aluminum oxide chloride [Pmmn], [100] axis strained uniaxially by -2% / HSE06@PBE / calculated Eg: 7.3 eV
hcp Cu [P63/mmc] / EAM (force field) / V/N: 12 Å3/atom [measured: Cu (Fm-3m): volume 11.81 Å³/atom (diffraction)]
TaWRh3Co3 intermetallic [P-4m2] / GGA-PBEsol (remark: doubtful: it includes the strain energy of another functional's geometry) / ΔEf: -0.3 eV per atom
YSeH [P-6m2], biaxial ε∥ = +1.5%, (0001) plane / GW (G0W0 from LDA) / calculated min. direct gap: 2.833 eV
W3Ge2Si4 [Cm], biaxial ε∥ = +1.5%, (100) plane / optB86b-vdW (remark: doubtful) / N(E) within ~0.2 eV of EF: 0.130 states/eV per atom
alpha-silicon nitride, +3% biaxial strain in (0001), no Poisson relaxation / PET-OMAD-S+D3(BJ) (machine-learned potential) / energy difference ΔE with respect to the unstrained lattice: 30.27 meV atom⁻¹ / avg. in-plane stress (+ = tension): 14.83 GPa
ScCuTe2 [P3m1], +2% uniaxial strain along [11-20] / PET-OMat-S+D3(BJ) (machine-learned potential) / energy difference ΔE with respect to the unstrained lattice: 1.825 meV atom⁻¹ / applied uniaxial stress (σ > 0 for tension): 1.190 GPa
tungsten molybdenum oxide (W2MoO9) [Cmmm] / GGA-PBE / V/N: 15 Å3/atom
TiS2 [P-3m1], +2% biaxial strain in the (0001) plane / GGA-PBE / calculated Eg: 0.0 eV [measured: unstrained TiS2 (CdI2 type, P-3m1): band gap 0.3 eV (single crystal)]
cubic perovskite strontium stannate / GGA-PBE / theoretical density: 6.074 g/cm³ / nearest-neighbor distance averaged over all atoms: 2.226 angstrom / a: 4.112 angstrom / avg. NN distance at the Sr site (12 neighbors): 2.908 angstrom [measured: SrSnO3 (perovskite, Pnma): density 6.434 g/cm³ (from unit-cell volume)]
Ti3VGe4Si4 [Imm2] / GGA-PBE / theoretical density: 5.522 g/cm³ / nearest-neighbor distance averaged over all atoms: 2.654 angstrom / a: 4.645 angstrom / lattice constant b: 9.264 angstrom / unit cell dimension c: 8.349 angstrom / avg. NN distance at the Ti site (10 neighbors): 2.731 angstrom
Ga4PAs3 [R3m], -3% uniaxial strain along [0001] / GGA-PBE / average electron effective mass: 0.05 m_e [measured: GaP0.25As0.75 (alloy, F-43m): electron mass 0.15 m_e (5.7e+18 carriers per cm³, 300 K, n-type, reflectivity and Faraday rotation)]